Calculated properties

| crystal | space group | case | theory | remark | result | measured |
|---|---|---|---|---|---|---|
| Ni2YSi | #62 | - | derived from the RPA on formation and cohesion (on PBEsol's orbitals) | - | heat of formation per weight by the RPA 1.131 kJ/g | - |
| La2Mn2GaGe3 | I-4m2 | - | r2SCAN | - | volume 21.0 Å³/atom | - |
| Al2KI7 | #80 | no spin | PBE | - | formation energy -0.86 eV/atom | - |
| BaCoO2 | C2/c | - | r2SCAN | - | density 5.73 g/cm³; energy above competing phases 74 meV/atom; cohesive energy 5.06 eV/atom | - |
| BeCuTl2F6 | #2 | - | r2SCAN | - | density 6.40 g/cm³; cohesive energy 4.09 eV/atom | - |
| GaIrMn6 | #187 | - | r2SCAN | - | net magnetic moment 0.93 μB/atom | - |
| Al3BP4O16 | #82 | - | HSE06 | - | calculated band gap 7.98 eV | - |
| Cd2GeSiAs4 | #82 | gap: HSE06, wavelength: 827, thickness: 500 | r²SCAN+rVV10 with independent particles and HSE06's gap | - | electronic permittivity by independent particles 11.72 | - |
| Cd4Ga3Al5S16 | R-3m | - | r²SCANh | - | calculated band gap 2.87 eV | - |
| U2AsP | #166 | - | PBE | - | largest atomic moment 1.86 μB; magnetisation 0.00 T; size of the spin polarisation at Fermi level 0.0 %; lead of parallel spins over the best other order -16 meV per magnetic atom | - |
| Pd2AlSi2 | I4/mmm | - | r2SCAN | - | density 6.16 g/cm³; cohesive energy 4.42 eV/atom; states at Fermi level 0.33 per eV per atom | - |
| Ni3Hf3Sb4 | #160 | no spin | r2SCAN | - | calculated least direct gap 0.71 eV | - |
| AgNaF3 | #62 | - | r2SCAN | - | volume 13.8 Å³/atom | - |
| K2Be5H12 | C2 | - | r2SCAN | - | net magnetic moment 0.00 μB/atom | - |
| TaFeAs4 | Cm | - | PBE | - | net magnetic moment 0.00 μB/atom | - |
| CdHgSe2 | #19 | - | HSE06 | - | calculated band gap 1.10 eV | - |
| CsV(CO3)2 | R-3 | - | r2SCAN | - | volume 14.1 Å³/atom | - |
| Eu4BrCl6F | Pmn21 | - | r²SCAN+rVV10 | - | calculated band gap 1.21 eV | - |
| NaSb | P21/c | - | DD-r²SCANH with spin-orbit coupling | - | calculated band gap 1.06 eV | band gap 0.8 eV (monoclinic, approximate) |
| Co(ClO2)(ClO4)Cl | P-1 | - | r²SCAN+U | the magnetic order is undecided | net magnetic moment 0.10 μB/atom | - |
| BiYS3 | #62 | - | r²SCAN+D4 | - | volume 23.2 Å³/atom | - |
| CoReB | #62 | - | r2SCAN | - | volume 9.8 Å³/atom | volume 9.94 Å³/atom (diffraction) |
| Ga2LiNaTe4 | #82 | pair: Li Na | a learned potential | - | cost of the cheapest exchange of two atoms by a learned potential, in cells that it relaxed and DFT didn't -0.10 eV; height of the lowest other order in the smallest cells, or in any if it lies clearly below the crystal, by a learned potential, in cells that it relaxed and DFT didn't -9 meV per atom | - |
| Ag3Cs3F13 | #1 | - | r2SCAN | - | formation energy -1.82 eV/atom | - |